orthorhombic KBaVO₄ (Pnma) was studied in DFT-r2SCAN, where its average volume per atom equals 17.0 Å3/atom. Experimentally, it has a volume of 17.08 Å³/atom (diffraction).
trigonal cesium scandium double molybdate (P-3m1) was studied in DFT-r2SCAN, where its average volume per atom equals 19.9 Å3/atom.
Within r2SCAN+U, Ba2FeTiO6 (P4/mmm) is found to have an average volume per atom of 12.6 Å3/atom.
BiI3 (Cmcm) was studied in optB86b-vdW, where its average volume per atom equals 39.0 Å3/atom. When BiI3 (R-3) is measured, the volume is 42.23 Å³/atom (diffraction).
Th3ZrS4 (Cmmm) was studied in DFT-r2SCAN, where its average volume per atom equals 22.0 Å3/atom.
trigonal IrCu₈ (P-31m) was studied in DFT-r2SCAN, where its average volume per atom equals 11.9 Å3/atom.
Within DFT-r2SCAN, tetragonal CaY₂S₃ (I4/mmm) is found to have an average volume per atom of 21.5 Å3/atom.
Within DFT-r2SCAN, orthorhombic Nd₃Cu₄Si₄ (Immm) is found to have an average volume per atom of 18.1 Å3/atom.
orthorhombic disodium molybdate (Cmcm) was studied in DFT-r2SCAN, where its average volume per atom equals 14.8 Å3/atom. Measurements on Na2MoO4 (Fd-3m) find a volume of 13.50 Å³/atom (298 K, diffraction).
Within DFT-HSE06, trigonal In₂Ge₃Te₃O₁₈ (P321) is found to have an average volume per atom of 11.8 Å3/atom.
Within DFT-r2SCAN, delafossite EuCuO₂ is found to have an average volume per atom of 16.4 Å3/atom. In the lab, it shows a volume of 16.23 Å³/atom (diffraction).
Within DFT-r2SCAN, orthorhombic Ba₂PdAg (Amm2) is found to have an average volume per atom of 33.4 Å3/atom.
orthorhombic La₃Pd₄Zn₄ (Immm) was studied in DFT-r2SCAN, where its average volume per atom equals 20.5 Å3/atom.
Within DFT-r2SCAN, MgSO4·H2O (C2/c) is found to have an average volume per atom of 9.9 Å3/atom. In experiments on it, the volume is 9.84 Å³/atom (113 K, diffraction).
orthorhombic boron thiophosphate (I222) was studied in r2SCAN+rVV10, where its average volume per atom equals 21.7 Å3/atom. In experiments on it, the volume is 22.15 Å³/atom (diffraction).
tetragonal Nb₃CuPb (P4/nmm) was studied in DFT-r2SCAN, where its average volume per atom equals 19.4 Å3/atom.
orthorhombic MgNiSn (Pnma) was studied in DFT-r2SCAN, where its average volume per atom equals 17.6 Å3/atom.
Within DFT-PBE, tetragonal Ba₂Ir (I4/mcm) is found to have an average volume per atom of 34.6 Å3/atom.
hexagonal RuSn (P6/mmm) was studied in DFT-r2SCAN, where its average volume per atom equals 19.7 Å3/atom.
Within BEEF-vdW, rhombohedral CaTbAl₄ (R-3m) is found to have an average volume per atom of 20.7 Å3/atom.
trigonal BaLaAu₂Ge₂ (P-3m1) was studied in DFT-PBE, where its average volume per atom equals 26.5 Å3/atom.
hexagonal Ti₅Ge₃ (P6₃/mcm) was studied in DFT-r2SCAN, where its average volume per atom equals 16.0 Å3/atom. Experimentally, it has a volume of 16.06 Å³/atom (diffraction).
orthorhombic BiCdO₂Br (Cmcm) was studied in r2SCAN+rVV10, where its average volume per atom equals 18.9 Å3/atom.
triclinic Ca₂(PF₆)₂ClF (P-1) was studied in DFT-r2SCAN, where its average volume per atom equals 13.3 Å3/atom.
orthorhombic CoBe₃Al₂ (Pmna) was studied in DFT-r2SCAN, where its average volume per atom equals 10.3 Å3/atom.
Within DFT-r2SCAN, cubic Sc₂Mg₂Rh₇P₆ (Pn-3m) is found to have an average volume per atom of 14.5 Å3/atom.
Within DFT-r2SCAN, Y2ScO3Br3 (C2/m) is found to have an average volume per atom of 20.5 Å3/atom.
Within DFT-r2SCAN, cubic NdRhSi (P2₁3) is found to have an average volume per atom of 21.0 Å3/atom.
Within r2SCAN+rVV10, TlSbO2 (I-4) is found to have an average volume per atom of 18.8 Å3/atom.
Within DFT-PBEsol, monoclinic Ag₉Au₂Sb (C2/m) is found to have an average volume per atom of 17.4 Å3/atom.
Within DFT-r2SCAN, ThNi4In (F-43m) is found to have an average volume per atom of 15.1 Å3/atom.
hexagonal Sm₃Sc₃Pd₂Pt (P-62m) was studied in BEEF-vdW, where its average volume per atom equals 23.9 Å3/atom.